DFT results

crystal  space group  case  functional  V/N [Å³ per atom]  measured
Hf2NbAl  Cmcm, No. 63  -2% strain applied along the [001] axis  DFT-HSE06  19.3  -
CaCu2O3  Pmmn, No. 59  biaxially strained by -1% in the (001) plane  MACE-MPA-0 (machine-learned potential)  12.7  -
stibnite Sb2S3  Pnma  +1.5% uniaxial strain along [001]  r²SCAN+D3(BJ)  24.7  unstrained Sb2S3 (Pnma): volume = 24.16 Å³/atom (diffraction)
CaF2-type platinum dialuminide  -  -  EAM (force field)  16.9  volume = 17.20 Å³/atom (diffraction)
Hg5Mg2Se7  R-3m, No. 166  -  DFT-PBEsol  22.3  -
L12 TaIr3  -  -  DFT-r2SCAN  14.8  volume = 14.67 Å³/atom (diffraction)
SiP2O6F2  P-3, No. 147  biaxially strained by +0.75% in the (0001) plane  rev-vdW-DF2  11.6  -
Nb2Zr2CN3  R-3m, No. 166  -  DFT-PBEsol  11.3  -
Mo2RuCo  P4/mmm  -  vdW-DF-cx  13.6  -
Li2AgAsI6  R-3, No. 148  -  OFR2  30.6  -
Pt5Ni  P4/mmm  spins alternating (110) planes  DFT-r2SCAN  14.6  -
PdFeCoNi  Pmmm  at 3 GPa  DFT-PBEsol  11.5  -